DFT results

Calculations on orthorhombic Cr2WMoN4 (space group Pmm2) ((001) plane strained biaxially by -1.5%) with r2SCAN yield a calculated E_gap of 0.00 eV.
Calculations on rhombohedral Mn2HfSnO6 (space group R3) with LDA+U yield a largest single-site spin moment (m_max) of 4.534 μ_B.
Calculations on hexagonal MgFeGe (space group P-62m) with PBEsol yield a mean atomic volume of 15.1 Å³ per atom.
Calculations on tetragonal SrMgTi2O6 (space group P4mm) with PBE (remark: doubtful: it includes the strain energy of another functional's geometry) yield a formation energy from the elements of -2.91 eV atom⁻¹.
Calculations on monoclinic HfTiV2O8 (space group P2) ((001) plane strained biaxially by +0.8%) with MACE-MPA-0 (machine-learned potential) yield an energy difference ΔE with respect to the unstrained lattice of 1.089 meV per atom and a mean in-plane normal stress in the tension-positive convention of 1.767 GPa.
With PET-OMAD-S (machine-learned potential), we obtain for Li (space group Fm-3m) a mean atomic volume of 20.2 Å³ per atom. In experiments on Li (Fm-3m), the volume is 21.35 Å³/atom (diffraction).
Calculations on monoclinic LiCu4BiO4 (space group C2) with PBEsol yield a shortest Li–neighbor distance in the first coordination shell of 1.960 Å and a maximum first-shell bond length around lithium of 2.065 Å.
With LDA, we obtain for trigonal TaSiC2 (space group P3m1) (remark: doubtful) a mean density of states in a window of roughly ±0.4 eV centred on E_F of 0.179 states/eV per atom.
Calculations on cubic PbMoO3 with PBE yield a mass density of 8.991 g/cm3, an average nearest-neighbor distance ⟨d_NN⟩ of 2.175 Å, a cell length a of 4.018 Å and an average nearest-neighbor distance at the 12-coordinate Pb site of 2.841 Å. In the lab, PbMoO3 (Pm-3m) shows a = 3.999 Å (neutron powder diffraction at room temperature).
Calculations on tetragonal Zr2PtAg (space group P4/mmm) (same cell size and shape as Zr2PtCu) with PET-OMat-S (machine-learned potential) (remark: without LO-TO splitting) yield a highest Γ-point phonon frequency of 218 cm-1.
Calculations on monoclinic HfTi7Si8 (space group Pm) (ε_[010] = +0.5%, uniaxial) with r2SCAN yield a maximum first-shell bond length around hafnium of 2.816 Å and a mean lateral strain ε_lat of -0.141 %.
Calculations on orthorhombic ScPb2NbO6 (space group Amm2) ((100) plane strained biaxially by -4.5%) with r2SCAN yield a CBM effective mass of 1.22 m_0.